First-principles data

tetragonal NbVO5 in P4/nmm, neutral vanadium vacancy defect, simulation box of 28 atoms by HSE -> calculated widest DOS gap near the Fermi level E_F 0.872 eV, calculated electronic gap between occupied and empty levels 0.872 eV, total spin moment per cell 5 μ_B, highest spin magnetic moment among all atomic sites 0.987 μ_B
monoclinic In4Ga3P3As4 in Cm by r²SCAN -> calculated widest DOS gap near the Fermi level E_F 0.336 eV, calculated electronic gap between occupied and empty levels 0.336 eV
trigonal Ca9Sn3O2 in P-3m1, cadmium at the calcium position (14-fold site), 1 out of 18 by CAM-B3LYP+SOC (remark: doubtful) -> calculated widest DOS gap near the Fermi level E_F 1.982 eV, calculated electronic gap between occupied and empty levels 1.982 eV
monoclinic PNO in Cc by HSE -> calculated widest DOS gap near the Fermi level E_F 6.718 eV, calculated electronic gap between occupied and empty levels 6.718 eV
zinc-blende CdS by HSE -> calculated widest DOS gap near the Fermi level E_F 2.119 eV, calculated electronic gap between occupied and empty levels 2.119 eV [measured: band gap 2.42 eV (sphalerite, 298 K)]
orthorhombic Li2FeBr4 in Cmmm by HSE -> calculated widest DOS gap near the Fermi level E_F 3.739 eV, calculated electronic gap between occupied and empty levels 3.739 eV, highest spin magnetic moment among all atomic sites 3.689 μ_B
monoclinic ordered SiS1.5Se0.5 in Cm by HSE12s+SOC -> calculated widest DOS gap near the Fermi level E_F 3.701 eV, calculated electronic gap between occupied and empty levels 3.701 eV
cubic Mg2Si in Fm-3m, niobium at the magnesium position, 2.5% Nb substitution by mTASK (remark: doubtful: the moment doesn't fit the electron count, so bands are partly filled on this k-mesh) -> calculated widest DOS gap near the Fermi level E_F 0.244 eV, calculated electronic gap between occupied and empty levels 0.000 eV [measured: undoped Mg2Si (cubic, Fm-3m): band gap 0.77 eV]
trigonal ordered Ga0.875Al0.125N in P3m1 by DD-RSH-CAM -> calculated widest DOS gap near the Fermi level E_F 3.932 eV, calculated electronic gap between occupied and empty levels 3.932 eV
Pb4Sn3S6Se in Cm, Au substituting for Pb (site 1 of 4), 1 in 12 by HSE -> calculated widest DOS gap near the Fermi level E_F 0.564 eV, calculated electronic gap between occupied and empty levels 0.000 eV
rhombohedral Zn2Cr3GaSe8 in R-3m by HSE (remark: not the ground state) -> calculated widest DOS gap near the Fermi level E_F 0.969 eV, calculated electronic gap between occupied and empty levels 0.969 eV, highest spin magnetic moment among all atomic sites 3.119 μ_B
trigonal Ga3N2P in P31m by HSE -> calculated widest DOS gap near the Fermi level E_F 1.141 eV, calculated electronic gap between occupied and empty levels 1.141 eV
monoclinic ordered Ga0.875Al0.125P in Cm, boron at the gallium position (site 2 of 7), 14.3% B substitution by r²SCAN+rVV10 -> calculated widest DOS gap near the Fermi level E_F 0.702 eV, calculated electronic gap between occupied and empty levels 0.702 eV
rhombohedral CdZn3S3Te in R3m, neutral tellurium on the zinc site, simulation box of 32 atoms by GW (G₀W₀@r²SCAN) -> calculated widest DOS gap near the Fermi level E_F 1.578 eV, calculated electronic gap between occupied and empty levels 1.578 eV
orthorhombic NaCaClBr2 in Cmcm by HSE -> calculated widest DOS gap near the Fermi level E_F 5.431 eV, calculated electronic gap between occupied and empty levels 5.431 eV
ScZn3GaO6 in R3m by HSE -> calculated widest DOS gap near the Fermi level E_F 3.391 eV, calculated electronic gap between occupied and empty levels 3.391 eV
trigonal InAlB4N6 in P3m1, silicon at the indium position, 1 out of 4 by HISS -> calculated widest DOS gap near the Fermi level E_F 1.814 eV, calculated electronic gap between occupied and empty levels 1.814 eV, total spin moment per cell 1 μ_B, highest spin magnetic moment among all atomic sites 0.239 μ_B
rhombohedral RbZn2BO3Cl2 in R32 by HSE -> calculated widest DOS gap near the Fermi level E_F 5.538 eV, calculated electronic gap between occupied and empty levels 5.538 eV [measured: optical gap 6.26 eV (UV absorption)]
pseudo-hollandite TlCr5Se8 by SCAN+rVV10 -> calculated widest DOS gap near the Fermi level E_F 0.589 eV, calculated electronic gap between occupied and empty levels 0.589 eV
triclinic Pb7Se3Te4 in P1, neutral tellurium vacancy defect (site 1 of 4), simulation box of 42 atoms by HSE -> calculated widest DOS gap near the Fermi level E_F 0.483 eV, calculated electronic gap between occupied and empty levels 0.451 eV
orthorhombic MgAlNO in Pca21, copper at the magnesium position, 1 out of 8 by DD-RSH-CAM -> calculated widest DOS gap near the Fermi level E_F 5.506 eV, calculated electronic gap between occupied and empty levels 5.506 eV, total spin moment per cell 1 μ_B, highest spin magnetic moment among all atomic sites 0.891 μ_B
rhombohedral TlInBr3 in R3, cadmium at the indium position (site 2 of 2), 1 out of 6 by DD-r²SCANH -> calculated widest DOS gap near the Fermi level E_F 0.517 eV, calculated electronic gap between occupied and empty levels 0.000 eV
rhombohedral CsScS2 in R-3m, magnesium at the scandium position, 1 out of 7 by HSE -> calculated widest DOS gap near the Fermi level E_F 2.694 eV, calculated electronic gap between occupied and empty levels 0.000 eV
ilmenite-type ZnSnO3 in R-3, cadmium at the tin position, 7.14% Cd substitution by r²SCANh -> calculated widest DOS gap near the Fermi level E_F 1.804 eV, calculated electronic gap between occupied and empty levels 1.312 eV, total spin moment per cell 2 μ_B, highest spin magnetic moment among all atomic sites 0.251 μ_B [measured: undoped ZnSnO3 (R-3): band gap 3.7 eV (powder, optical absorption)]